First-principles data

C12H24N2Te2 [P-1]
functional: HSE06+D3
volume: 10.1 Å³ per atom

Mg2Sc6O [Fm-3m], -4.5% biaxial strain in the (110) plane
functional: HSE06
volume: 19.6 Å³ per atom

Ag2ZnSiS4 [Pc], at 6 GPa
functional: PET-MAD-S 1.6 (machine-learned potential)
volume: 19.2 Å³ per atom

BeZn3TeS3 [R3m]
functional: r2SCAN
volume: 20.2 Å³ per atom

Hg2PoTe [P4/mmm]
functional: HSE12
volume: 29.1 Å³ per atom

NbWAl6 [Cmmm]
functional: r2SCAN
volume: 15.3 Å³ per atom

Zr3Ti2Si3 [Cmcm], +1% isotropic strain within the (100) plane
functional: r2SCAN
volume: 18.1 Å³ per atom

C4H4N2O3 [P-1]
functional: HSE06+D3
volume: 8.9 Å³ per atom
measured: volume = 9.08 Å³/atom (150 K, diffraction)

In3Al2Sb3As2 [Cm], pressure: 2 GPa
functional: PBEsol
volume: 28.5 Å³ per atom

Mg2Pt9Pd [P4/mmm]
functional: r2SCAN
volume: 15.1 Å³ per atom

Hf2TiPd4As4 [Pm]
functional: r2SCAN
volume: 17.4 Å³ per atom

Pb3Hg2S4Te [Imm2]
functional: PBEsol
remark: doubtful: it relaxed to a cell whose proportions differ from the given one's by over 8%
volume: 32.7 Å³ per atom